Computed values

Task: estimate the WC result for a (11-20)-oriented ordered Si0.5Sn0.5 surface (space group P6_3mc) (8.4 Å film, hydrogen-capped).
Answer: calculated electronic band gap 1.4 eV

Q: What does r2SCAN meta-GGA give for a thin film exposing the (100) face of Ca2AgIn (about 10 Å thick ({110} on the underlying cubic axes))?
A: The calculated electronic band gap is 0.0 eV.

Task: estimate the HSE06 hybrid DFT result for the (11-20) surface of ZnHfN2 (space group P3m1) (8.1 Å film).
Answer: calculated electronic band gap 3.0 eV

Measurements on Cu2CdSnS4 (I-42m) find a band gap of 1.45 eV.
Q: What does TPSS give for Cu2CdSnS4 (space group Fmm2)?
A: The calculated electronic band gap is 0.2 eV.

Experiment gives bulk HfCuGe2 (P4/nmm) a band gap of 0 eV (a metal, no gap).
Task: estimate the HSE06 hybrid DFT result for a (100)-oriented HfCuGe2 surface (space group P4/nmm) (9.4 Å film).
Answer: calculated electronic band gap 0.0 eV

Q: What does HSE12 give for Hf5In (space group P-62m)?
A: The calculated electronic band gap is 0.0 eV.

Task: estimate the DFT-LDA result for VGe2 (space group P6_222).
Answer: calculated electronic band gap 0.0 eV

Task: estimate the HSE06 hybrid DFT result for InGa2Te4 (space group I-42m).
Answer: calculated electronic band gap 0.0 eV

Q: What does DFT-LDA give for K2PtH4 (space group P4_2/mnm)?
A: The calculated electronic band gap is 3.1 eV.

Q: What does HSE06 hybrid DFT give for Al4Ga2PN5 (space group C2)?
A: The calculated electronic band gap is 1.2 eV.

Task: estimate the optPBE-vdW result for Hf3Zn2 (space group P4/mmm).
Answer: calculated electronic band gap 0.0 eV

Q: What does BLYP give for a (010)-oriented Ti3Ir2NiIn2Al surface (space group Amm2) (19.0 Å film)?
A: The calculated electronic band gap is 0.0 eV.

Q: What does HISS give for a (010)-oriented Co2Pt2Cu surface (space group Imm2) (5.4 Å film)?
A: The calculated electronic band gap is 0.0 eV.

Task: estimate the r2SCAN meta-GGA result for a (11-20)-oriented TiCoAl2 surface (space group R3m) (4.3 Å film).
Answer: calculated electronic band gap 0.0 eV

Task: estimate the r2SCAN meta-GGA result for a thin film exposing the (11-20) face of BaPdAgZn (about 9 Å thick, with Cu for the outermost Ag).
Answer: calculated electronic band gap 0.0 eV

Task: estimate the HSE06 hybrid DFT result for the (11-20) surface of BaCuSb (space group P63/mmc) (4.5 Å film).
Answer: calculated electronic band gap 1.5 eV

Task: estimate the BLYP result for Hf2NbB6 (space group P6/mmm).
Answer: calculated electronic band gap 0.0 eV

Task: estimate the HSE06+D3(BJ) result for ordered WSTe0.25Se0.75 (space group Cm).
Answer: calculated electronic band gap 1.0 eV

Task: estimate the HSEsol result for SeO2 (space group P4_12_12).
Answer: calculated electronic band gap 3.6 eV

Q: What does HSE06 hybrid DFT give for a thin film exposing the (10-11) face of Ti2Ta (about 9 Å thick, with Sc for the outermost Ti)?
A: The calculated electronic band gap is 0.0 eV.

Task: estimate the DFT (PBEsol) result for BeSnSb2 (space group I-42d).
Answer: calculated electronic band gap 0.0 eV

Q: What does DFT (PBEsol) give for ordered Sc0.2In0.8N (space group Cm)?
A: The calculated electronic band gap is 0.5 eV.

Task: estimate the r2SCAN+rVV10 result for a (001)-oriented LiCrGe2O6 surface (space group C2/c) (5.1 Å film).
Answer: calculated electronic band gap 1.5 eV

Task: estimate the HSE06 hybrid DFT result for Mg4AsSe2I (space group I-4).
Answer: calculated electronic band gap 2.7 eV